{"formula": "monoclinic HfO2", "sg": "P21/c", "case": "-1.5% [100] uniaxial strain", "xc": "PBE", "remark": "doubtful", "smallest first-neighbour distance of oxygen [Å]": 2.056}
{"formula": "PbZn5S6", "sg": "P3m1", "xc": "PBE", "hole effective mass mh* harmonically averaged over directions [m0]": 0.551}
{"formula": "Al2PAs", "sg": "R3m", "xc": "PBE0", "calculated band gap Eg [eV]": 2.79}
{"formula": "TiW4", "sg": "Fmmm", "case": "+0.8% biaxial strain in the (001) plane", "xc": "PET-OMat-S (machine-learned potential)", "V/N [A^3/atom]": 16.3}
{"formula": "CsKH6SnO6", "sg": "R3", "xc": "PBEsol", "formation energy [eV/atom]": -1.40}
{"formula": "In3AlN4", "sg": "R3m", "case": "ε_biax = -2% in the (10-10) plane", "xc": "PBEsol", "energy difference ΔE with respect to the unstrained lattice [meV per atom]": 9.604, "direction-averaged in-plane stress σip (positive for tension) [GPa]": -5.310}
{"formula": "CdC6", "sg": "P6/mmm", "xc": "HSE06", "remark": "doubtful: the k-mesh, or the interpolation on it, may be too coarse", "calculated band gap Eg [eV]": 0.26}
{"formula": "Sn2S3Se", "sg": "P3m1", "xc": "GW (G0W0 from PBE)", "calculated band gap Eg [eV]": 1.46}
{"formula": "Pt2NCl", "sg": "P-4m2", "xc": "PBEsol", "length of lattice vector a [Å]": 3.038, "length of lattice vector c [Å]": 6.511, "calculated density [g/cm³]": 12.15, "average distance from each atom to its closest neighbor [Å]": 2.121, "smallest first-neighbour distance of nitrogen [Å]": 2.006, "largest N–ligand distance in the first coordination shell [Å]": 2.006}
{"formula": "MoSSe", "sg": "P-6m2", "case": "+3.6% equibiaxial strain in (0001), other strain components zero", "xc": "PBE+D3(BJ)", "remark": "doubtful: the gap is so narrow that the bands may be crossed or inverted", "calculated minimum vertical band gap [eV]": 0.489}
{"formula": "wurtzite GaP", "sg": "P63mc", "case": "ε_biax = +3% in the (11-20) plane", "experiment": "GaP (P63mc): band gap = 2.19 eV (nanostructure, film, 10 K, photoluminescence excitation)", "xc": "HSE06@PBE", "calculated band gap Eg [eV]": 1.81}
{"formula": "elpasolite Cs2NaLaCl6", "sg": "Fm-3m", "xc": "PBEsol", "remark": "without LO-TO splitting", "highest-frequency Γ mode without LO–TO splitting [cm-1]": 278}
{"formula": "Ti2TaMoAl12", "sg": "P4/mmm", "xc": "LDA", "average DOS within approximately ±0.4 eV of the Fermi level [states/eV per atom]": 0.356}
{"formula": "L12 Pd3Au", "case": "ε_biax = -1% in the (110) plane", "xc": "PBE", "average DOS within approximately ±0.2 eV of the Fermi level [states/eV per atom]": 1.310, "energy difference ΔE with respect to the unstrained lattice [meV per atom]": 2.325, "direction-averaged in-plane stress σip (positive for tension) [GPa]": -2.284}
{"formula": "Mg2CdZn3O6", "sg": "P3m1", "case": "ε_biax = +1.2% in the (11-20) plane", "xc": "PET-OMat-S (machine-learned potential)", "V/N [A^3/atom]": 10.7}
{"formula": "NiCuSn", "sg": "P3m1", "xc": "LDA", "average DOS within approximately ±0.2 eV of the Fermi level [states/eV per atom]": 0.558}